First-principles data

Formula, Space group, Theory, Volume per atom [Å^3/atom], experiment
Mg2Pd3Pb, No. 12, HSE, 17.1, -
NbCrC2, No. 123, MACE-MPA-0 (machine-learned potential), 10.1, -
V3WB8, P6/mmm, r²SCAN, 8.0, -
Ti3Pt4Bi4, No. 121, r²SCAN, 22.9, -
Sr2LaFe3O9, P-3m1, GGA-PBEsol, 11.0, -
Ag2BiSbF8, I4/mmm, PET-MAD-S 1.6 (machine-learned potential), 14.9, -
Sr4Pb4S4TeSe3, R3m, r²SCAN, 29.6, -
Ta2AgPd3Cu2, No. 139, r²SCAN, 15.0, -
TiTaMo2, No. 63, PET-OMAD-S (machine-learned potential), 15.8, -
InAlTeS2, No. 8, rVV10, 26.6, -
ordered Zn0.5Cd0.5O2, No. 14, HSE, 11.1, -
FeSi2, P42/mnm, SCAN, 14.4, FeSi2 (P4/mmm): volume = 12.88 Å³/atom (diffraction)
wolframite-type FeMoO4, -, CHGNet 0.3.0 (machine-learned potential), 11.2, -
Ca4Mg3, R-3, PET-MAD-S 1.6 (machine-learned potential), 33.3, -
Co3CuNi, No. 8, HSE12s, 12.7, -
Fe2Co2Pd4AsP3, No. 42, MACE-MPA-0 (machine-learned potential), 13.0, -
Co4Al2Si3Ge, No. 8, PET-OMat-S (machine-learned potential), 12.8, -
Au2Al, No. 62, PET-OMat-S (machine-learned potential), 16.9, -
CaRuB, No. 129, r²SCAN+SOC, 21.3, -
Sc2Cu3, No. 139, SG4, 15.5, -
Co3RhPt2Al8, Cm, SevenNet-l3i5 (machine-learned potential), 14.0, -
K2MnI6, No. 225, GGA-PBEsol, 36.6, -
MoNiSi, Pnma, PET-OMat-S (machine-learned potential), 12.8, -
Ni4Au3, I4/mmm, PET-OMat-S (machine-learned potential), 13.8, -
V2WSiGe5, No. 1, HSE, 14.2, -
BaHOBr, No. 62, r²SCAN+rVV10, 21.2, -
Ni2Zn2Ge, No. 164, GGA-PBEsol, 13.3, -
NaZn2InS4, No. 8, MACE-MPA-0 (machine-learned potential), 23.4, -
alpha-Bi2O3, No. 14, SevenNet-0 (machine-learned potential), 17.1, volume = 16.51 Å³/atom (diffraction)
Pb4SnSe2Te3, Imm2, MACE-MPA-0 (machine-learned potential), 32.9, -
LaYNb2O8, I-4, optB88-vdW, 13.4, -
CaScAuTe3, P21/m, PET-MAD-S 1.6 (machine-learned potential), 28.0, -